DFT (PBEsol) run on SrCaSe4 (C2/m) finished: average volume per atom = 27.5 A^3/atom
DFT (r2SCAN) run on CaNiO2 (Pmmn), at 2 GPa finished: average volume per atom = 11.1 A^3/atom
DFT (PBEsol) run on RuPd2NiSi4 (Pm), -1% uniaxial strain along [010] finished: average volume per atom = 13.5 A^3/atom
SevenNet-0 (machine-learned potential) run on LaCuO3 (R-3c), +0.5% biaxial strain in the (0001) plane finished: average volume per atom = 11.8 A^3/atom [experiment: unstrained LaCuO3 (R-3c): volume = 11.54 Å³/atom (diffraction)]
DFT (r2SCAN) run on SrCaNI (P-6m2) finished: average volume per atom = 24.9 A^3/atom
DFT (r2SCAN) run on CsNa2Sb (R3m) finished: average volume per atom = 43.1 A^3/atom
DFT (r2SCAN) run on LuAuSi (P-6m2), +2.25% uniaxial strain along [0001] finished: average volume per atom = 19.3 A^3/atom [experiment: unstrained LuAuSi (P-6m2): volume = 18.79 Å³/atom (diffraction)]
hybrid DFT (HSE06) run on K3TaSeTe3 (R3m), +1% uniaxial strain along [0001] finished: average volume per atom = 38.9 A^3/atom